YPtSn2 (#123)
functional: PBEsol
formation energy: -0.67 eV/atom

Mg5LaY4 (#123)
functional: PET-OMAD-S (machine-learned potential)
remark: without LO-TO splitting
highest zone-center phonon: 222 cm-1

TaSe2 (tantalum(IV) selenide), atomically thin sheet, cell parameters taken from TaS2
functional: PBEsol
density of states at the Fermi level: 0.726 states/eV per atom

macedonite (lead(II) titanate), ε_[110] = +0.8%, uniaxial
functional: PBEsol
mean transverse strain: -0.540 %

Ti4CoNi3Si4 (Pm), +2% biaxial strain in the (001) plane
functional: PBE
density of states within about 0.4 eV of the Fermi level: 0.680 states/eV per atom
energy relative to the unstrained cell: 9.332 meV/atom
mean in-plane stress, positive in tension: 5.647 GPa

rutile titanium(IV) oxide (#136), under biaxial strain of +1.5% in the (100) plane
functional: HSE06
calculated smallest direct gap: 3.326 eV
lab value: unstrained TiO2 (rutile, P42/mnm): smallest direct gap = 3.2 eV

MnFe3 (R-3m)
functional: PET-OMat-S (machine-learned potential)
shear modulus (Hill average): 82.12 GPa
Young's modulus (Hill average): 212.2 GPa
elastic constant C11: 300.7 GPa
elastic constant C12: 113.7 GPa
elastic constant C13: 98.19 GPa
elastic constant C33: 309.5 GPa

In4Ga2Sb3As3 (#8)
functional: PET-OMAD-S (machine-learned potential)
lowest optical phonon at the zone centre (negative if imaginary): 35.31 cm⁻¹

B4PSb3 (#38)
functional: PBE
volume: 16.6 Å³/atom

IrCo (#166), (0001) in-plane biaxial strain of +1%, no out-of-plane cell relaxation
functional: PBEsol
density of states within about 0.4 eV of the Fermi level: 1.312 states/eV per atom
largest spin moment on one atom: 1.501 μB
energy relative to the unstrained cell: 5.786 meV/atom
mean in-plane stress, positive in tension: 7.304 GPa

MnSe (manganese monoselenide) (#36), ε_[010] = +1%, uniaxial
functional: MACE-MPA-0+D3(BJ) (machine-learned potential)
remark: doubtful
energy relative to the unstrained cell: 0.257 meV/atom
uniaxial stress, positive in tension: 0.325 GPa

TlGaPAs (Pmm2)
functional: PBEsol
volume: 24.7 Å³/atom

Mn3PtAs (#115)
functional: TPSS
density of states within about 0.4 eV of the Fermi level: 0.597 states/eV per atom
largest spin moment on one atom: 3.774 μB

TiNbC2 (#123)
functional: PBE
density: 6.360 g/cm³
mean distance to the nearest neighbour: 2.200 Å
lattice constant a: 3.127 Å
lattice constant c: 4.399 Å
mean distance from the Ti site to its 6 nearest neighbours: 2.208 Å

L10 NiMn
functional: PBE
magnetic moment: 2.19 μB/atom

KLaTiO4 (P4/nmm), at 2.5 GPa
functional: PET-OMat-S (machine-learned potential)
volume: 14.2 Å³/atom
lab value: KLaTiO4 (P4/nmm) at ambient pressure: volume = 14.20 Å³/atom (298 K, diffraction)